Simulation summary

compound, space group, measured, functional, remark, result
Ca2FeWO6, P-1, -, r²SCAN+U, -, "largest atomic magnetic moment 3.91 μ_B; Js 0.00 T; lowest energy among non-FM spin configurations, referenced to FM -75 meV per magnetic atom"
LiCoF4, Pnc2, "LiCoF4 (P21/c): ordered moment = 3.62 μB (for Co, at 2 K, by neutron diffraction, on a powder)", PBE+U, -, "largest atomic magnetic moment 3.00 μ_B; Js 0.00 T; lowest energy among non-FM spin configurations, referenced to FM -57 meV per magnetic atom"
BaCrSe2, Pnma, -, DFT-PBE, -, "largest atomic magnetic moment 3.06 μ_B; Js 0.00 T; lowest energy among non-FM spin configurations, referenced to FM -270 meV per magnetic atom"
V3B2O8, C2/m, -, DFT-PBE, -, largest atomic magnetic moment 1.38 μ_B; Js 0.52 T
Ca3FeO4, R-3m, -, r²SCAN+U, the magnetic order is undecided, "largest atomic magnetic moment 3.55 μ_B; Js 0.46 T; lowest energy among non-FM spin configurations, referenced to FM 0.0 meV per magnetic atom"
Ni2MnF6, Cmmm, -, DFT-PBE, -, "largest atomic magnetic moment 4.07 μ_B; Js 0.32 T; lowest energy among non-FM spin configurations, referenced to FM -91 meV per magnetic atom"
Cu2AsO4, I-42m, -, DFT (r2SCAN), -, "largest atomic magnetic moment 0.39 μ_B; Js 0.13 T; magnitude of the spin polarization at the Fermi level 100 %; lowest energy among non-FM spin configurations, referenced to FM 9 meV per magnetic atom"
K2NbI4F2, I4/mmm, -, DFT (r2SCAN), -, "largest atomic magnetic moment 0.39 μ_B; Js 0.00 T; lowest energy among non-FM spin configurations, referenced to FM -5 meV per magnetic atom"
europium oxyfluoride, R-3m, -, DFT (r2SCAN), the magnetic order is undecided, "largest atomic magnetic moment 5.96 μ_B; Js 0.00 T; lowest energy among non-FM spin configurations, referenced to FM -1 meV per magnetic atom"
LiCrTiO4, Imma, -, DFT (r2SCAN), -, "largest atomic magnetic moment 2.36 μ_B; Js 0.00 T; lowest energy among non-FM spin configurations, referenced to FM -35 meV per magnetic atom"
MnCoSn, P6_3/mmc, saturation moment per atom = 0.7 μB (Ni2In type), DFT-PBE, -, "largest atomic magnetic moment 3.16 μ_B; Js 0.97 T; magnitude of the spin polarization at the Fermi level 19 %; lowest energy among non-FM spin configurations, referenced to FM 4 meV per magnetic atom"
UMn4P2, P42/mnm, -, DFT (r2SCAN), -, "largest atomic magnetic moment 3.19 μ_B; Js 0.00 T; magnitude of the spin polarization at the Fermi level 0.0 %; lowest energy among non-FM spin configurations, referenced to FM -189 meV per magnetic atom"